| crystal | symmetry | case | theory | remark | result | lab value |
|---|---|---|---|---|---|---|
| (100) monoclinic Hf3Sn2S8 surface | C2/m | Sn-terminated, with 4 S beneath | r²SCAN | - | direction-averaged surface stress (tensile positive) -0.1 N/m | - |
| B1 aluminum nitride | - | Ni on the Al site (Ni_Al) | HSE | - | (0/+) defect level above the top of the valence band 0.75 eV; (0/+) defect level below the bottom of the conduction band 5.31 eV; (-/0) defect level above the top of the valence band 0.95 eV; (-/0) defect level below the bottom of the conduction band 5.11 eV; (2-/-) defect level above the top of the valence band 4.39 eV; (2-/-) defect level below the bottom of the conduction band 1.67 eV | - |
| (10-10) C40 tantalum disilicide surface | - | terminated by 2 Si, with Si beneath | r²SCAN | - | work function 4.5 eV | TaSi2 (P6422): work function = 4.75 eV |
| (111) cubic MnCoSb surface | Fm-3m | Co-terminated, with 4 Sb beneath | r²SCAN | - | work function 4.4 eV | - |
| V0.5Cr0.5O2 | Cmmm | configurationally random alloy | r²SCAN+U | The cell didn't keep the structure that is given, since the atoms of one kind of site moved 0.22 Å together, so its values are those of a distorted form | average length of the vanadium–oxygen bonds in this structure 1.90 angstrom; average length of the chromium–oxygen bonds in this structure 1.96 angstrom | - |
| monoclinic CuSi2P3 | Cc | - | r²SCAN | - | volume 18 Å³ per atom | - |
| (01-12) rhombohedral BaCa6O(PO4)4 surface | R-3m | terminated by a half-occupied layer of BaO, with 2 O beneath, from the bulk band edges | r²SCAN | - | valence band maximum below the vacuum level 5.0 eV | - |
| (101) tetragonal Ce3Ni2B2N3 surface | I4/mmm | terminated by a half-occupied layer of N, with Ce and Ni beneath | r²SCAN | - | direction-averaged surface stress (tensile positive) -0.2 N/m | - |